Relaxed structures from a DFT study of As on O's site in LiNbO3 (R3c)

They can include metastable forms and reference structures, such as a clean host or a free molecule. Learned potentials proposed many of the starting structures, and made any amorphous part.

A periodic cell (AsLi16Nb16O47, charge +1), relaxed in r2SCAN with forces of up to 0.39 eV/Å left:
80
Lattice="-5.1376 -8.8986 0 -10.2753 0 0 -5.1376 -2.9662 -9.2559" pbc="T T T"
Li -7.711 -7.403 -9.239
Nb -12.874 -10.578 -8.608
Nb -17.914 -10.385 -8.559
Nb -15.412 -6.051 -8.597
Nb -10.254 -5.906 -8.56
Li -10.131 -8.935 -7.802
O -14.595 -4.451 -7.818
O -6.702 -3.019 -7.84
O -9.324 -10.657 -7.749
O -14.353 -7.344 -7.697
O -9.227 -7.279 -7.696
O -11.931 -6.234 -7.667
O -6.763 -6.099 -7.659
O -9.604 -4.397 -7.66
O -11.817 -2.887 -7.689
O -14.49 -10.57 -7.623
O -17.275 -8.852 -7.627
O -11.927 -9.158 -7.266
Li -12.71 -4.53 -6.999
Li -15.369 -8.895 -6.895
Li -7.726 -4.487 -6.899
Nb -4.955 -3.249 -6.393
Nb -12.839 -7.357 -6.154
Nb -7.738 -7.427 -6.221
Nb -10.329 -2.956 -6.221
As -11.465 -10.171 -5.723
O -8.37 -5.85 -5.357
O -11.309 -4.347 -5.356
O -16.094 -10.323 -5.31
O -13.914 -8.704 -5.32
O -8.668 -8.72 -5.262
O -16.318 -7.565 -5.323
O -13.587 -5.813 -5.347
O -6.099 -4.339 -5.34
O -8.672 -3.227 -5.344
O -13.7 -3.103 -5.329
O -11.237 -7.411 -5.192
Li -7.761 -10.361 -4.627
Li -10.232 -5.855 -4.592
Li -5.163 -5.921 -4.588
Li -8.234 -1.595 -4.465
Nb -15.476 -8.807 -3.903
Nb -10.274 -8.816 -3.854
Nb -12.835 -4.456 -3.899
Nb -7.703 -4.445 -3.924
O -7.045 -2.843 -3.107
O -4.194 -1.374 -3.079
O -6.863 -9.031 -3.008
O -14.721 -7.317 -3.008
O -9.524 -7.219 -3.029
O -11.864 -5.768 -2.974
O -6.71 -5.795 -3.021
O -9.366 -4.581 -3.006
O -4.248 -4.596 -3.014
O -12.152 -2.879 -3.043
O -9.339 -1.294 -3.002
O -11.911 -9.007 -2.92
Li -12.833 -7.398 -2.276
Li -7.677 -7.377 -2.31
Li -10.263 -2.935 -2.309
Li -5.168 -2.933 -2.348
Nb -2.554 -1.532 -1.653
Nb -10.192 -5.939 -1.595
Nb -5.13 -5.899 -1.616
Nb -7.716 -1.46 -1.616
O -8.711 -2.857 -0.786
O -13.504 -8.814 -0.749
O -8.443 -8.845 -0.746
O -11.234 -7.277 -0.721
O -6.131 -7.245 -0.676
O -10.969 -4.384 -0.731
O -5.841 -4.417 -0.676
O -3.584 -2.848 -0.744
O -11.199 -1.679 -0.748
O -6.052 -1.699 -0.699
O -13.772 -6.084 -0.642
O -8.567 -6.076 -0.615
Li -15.379 -8.916 -0.073
Li -7.716 -4.356 -0.03
Li -5.186 -0.036 -0.009
